Li2Ag3F6 (C2/m) by GGA-PBE => volume 12.9 Å^3/atom
TaNb5N6 (P-62m), +1.6% biaxial strain in the (0001) plane by GGA-PBEsol => volume 10.7 Å^3/atom
ScLaSi2O7 (No. 5) by GGA-PBE => volume 13.1 Å^3/atom
K2Cd2PSb (No. 156) by PET-MAD-S 1.6 (machine-learned potential) => volume 34.8 Å^3/atom
BP (P63/mmc) by GFN1-xTB (tight binding) => volume 15.7 Å^3/atom; vs observed: BP (F-43m): volume = 11.77 Å³/atom (diffraction)
cubic perovskite SrZrO3, pressurized to 6 GPa by rigid-ion Morse (force field) => volume 14.0 Å^3/atom; vs observed: SrZrO3 (Pnma) at ambient pressure: volume = 13.79 Å³/atom (diffraction)
MoSTe (Cm), +1.5% uniaxial strain along [001] by PBE+D3(BJ) => volume 21.2 Å^3/atom
NbNBr (No. 31), +1% uniaxial strain parallel to [100] by rev-vdW-DF2 => volume 21.5 Å^3/atom
Hg3Al2S6 (No. 146) by r2SCAN meta-GGA => volume 24.5 Å^3/atom
CuNiSn2 (No. 164) by SevenNet-0 (machine-learned potential) => volume 18.3 Å^3/atom
WCrN2 (P3m1) by GGA-PBE (remark: doubtful) => volume 9.3 Å^3/atom
In2AlAs3 (No. 156) by GGA-PBEsol => volume 26.3 Å^3/atom
SiSn (No. 216) by GGA-PBEsol => volume 27.0 Å^3/atom
NbWCN (No. 51), biaxial ε∥ = -4.5%, (001) plane by TPSS => volume 10.0 Å^3/atom
Hf2CN (R-3m), -2% biaxial strain in the (0001) plane by GGA-PBEsol => volume 11.5 Å^3/atom
Mg2HfSnO6 (P4/mmm) by GGA-PBEsol => volume 13.0 Å^3/atom